ZrAgAl [P-62m] / PBEsol (remark: without LO-TO splitting) / top zone-centre optical mode: 320 cm⁻¹
ScMnGe [P4/nmm] / r2SCAN (remark: doubtful; without LO-TO splitting) / top zone-centre optical mode: 250 cm⁻¹
Eu4La4Sb3As [#38] / MACE-MPA-0 (machine-learned potential) (remark: without LO-TO splitting) / top zone-centre optical mode: 124 cm⁻¹
TiVO4 [#26] / r2SCAN (remark: without LO-TO splitting) / top zone-centre optical mode: 864 cm⁻¹
Cr4AuGeC2 [P-6m2] / PBEsol (remark: without LO-TO splitting) / top zone-centre optical mode: 707 cm⁻¹
Ba2ZnCd [Imm2] / PET-OMat-S (machine-learned potential) (remark: without LO-TO splitting) / top zone-centre optical mode: 113 cm⁻¹
SrTa7O9 [#123] / PBEsol (remark: without LO-TO splitting) / top zone-centre optical mode: 663 cm⁻¹
MnPd5 [#65] / MACE-MPA-0 (machine-learned potential) (remark: without LO-TO splitting) / top zone-centre optical mode: 196 cm⁻¹
CaCuFeP2 [#119] / MACE-MPA-0 (machine-learned potential) (remark: not the ground state; without LO-TO splitting) / top zone-centre optical mode: 292 cm⁻¹
sodium tetrafluoroaurate [#123] / SevenNet-0 (machine-learned potential) (remark: without LO-TO splitting) / top zone-centre optical mode: 468 cm⁻¹
magnesium orthogermanate [#122] / r2SCAN (remark: without LO-TO splitting) / top zone-centre optical mode: 799 cm⁻¹; vs lab value: Mg2GeO4 (Fd-3m): highest zone-centre phonon 777 cm⁻¹ (powder, Raman)
Cd5HgSe4Te2 [P3m1] / SOGGA (remark: without LO-TO splitting) / top zone-centre optical mode: 193 cm⁻¹
Al3N2As [#119], under biaxial strain of +0.75% in the (001) plane / PBEsol (remark: without LO-TO splitting) / top zone-centre optical mode: 611 cm⁻¹
rock-salt zinc polonide / HSE06 (remark: without LO-TO splitting) / top zone-centre optical mode: 54 cm⁻¹
AuSnBi [#215] / PBEsol (remark: without LO-TO splitting) / top zone-centre optical mode: 144 cm⁻¹
Hf4C2TeSe [#187] / SevenNet-l3i5 (machine-learned potential) (remark: without LO-TO splitting) / top zone-centre optical mode: 592 cm⁻¹
Ni3CuAl4 [#10] / MACE-MPA-0 (machine-learned potential) (remark: without LO-TO splitting) / top zone-centre optical mode: 350 cm⁻¹
Mg3Cu3As4 [#215] / PET-OMat-S (machine-learned potential) (remark: without LO-TO splitting) / top zone-centre optical mode: 270 cm⁻¹
V5MoRu4 [P4/mmm] / MACE-MPA-0 (machine-learned potential) (remark: without LO-TO splitting) / top zone-centre optical mode: 300 cm⁻¹
Au3InSn3 [#148] / PET-OMat-S (machine-learned potential) (remark: without LO-TO splitting) / top zone-centre optical mode: 138 cm⁻¹
C18H10Cl2N2O4 [P21/c], at 4.5 GPa / r2SCAN+D3(BJ) (remark: without LO-TO splitting) / top zone-centre optical mode: 3290 cm⁻¹
Y2AuCd [Fm-3m] / BLYP (remark: without LO-TO splitting) / top zone-centre optical mode: 135 cm⁻¹
alpha-niobium dioxide [#88], at 3 gigapascals / PET-MAD-S 1.6 (machine-learned potential) (remark: without LO-TO splitting) / top zone-centre optical mode: 756 cm⁻¹
TaRh [#129] / PET-OMat-S (machine-learned potential) (remark: without LO-TO splitting) / top zone-centre optical mode: 197 cm⁻¹
K2NaUF6 [Fm-3m] / SevenNet-0 (machine-learned potential) (remark: without LO-TO splitting) / top zone-centre optical mode: 470 cm⁻¹
Co2FeNi6 [C2/m] / EAM (force field) (remark: without LO-TO splitting) / top zone-centre optical mode: 304 cm⁻¹
Cs2TaBr6 [#225] / PBEsol (remark: without LO-TO splitting) / top zone-centre optical mode: 206 cm⁻¹
Y2OsNiGe4 [#38] / PBEsol (remark: without LO-TO splitting) / top zone-centre optical mode: 301 cm⁻¹
Pd2CuGa [#123], under biaxial strain of +0.8% in the (001) plane / PBEsol (remark: without LO-TO splitting) / top zone-centre optical mode: 228 cm⁻¹
CrPt2 [#8] / MACE-MPA-0 (machine-learned potential) (remark: without LO-TO splitting) / top zone-centre optical mode: 225 cm⁻¹
MnFe8Pt2Pd [Amm2] / MACE-MPA-0 (machine-learned potential) (remark: not the ground state; without LO-TO splitting) / top zone-centre optical mode: 221 cm⁻¹
Rb2K2MgP2 [#166] / PBEsol (remark: without LO-TO splitting) / top zone-centre optical mode: 463 cm⁻¹